hybrid DFT (HSE06) run on lanthanum copper oxysulfide (LaCuOS) (P4/nmm) finished: volume = 17.0 Å³ per atom [measured: volume 17.00 Å³/atom (diffraction)]
derived from AMSET without the carriers' screening of phonons (r2SCAN's bands fitted to HSE06's, with spin-orbit coupling), and from the phonons' Boltzmann equation (r2SCAN+rVV10) run on ZnSc2Se4 spinel finished: peak figure of merit with electrons at 600 K for the lattice scaled from 300 K = 0.067
DFT (r2SCAN) run on Ta2ReB2 (P4/mbm), (211) surface finished: work function = 4.38 eV
DFT (r2SCAN) run on Pr4SnTe3 (I4/mmm), (105) facet finished: surface energy = 0.68 J/m²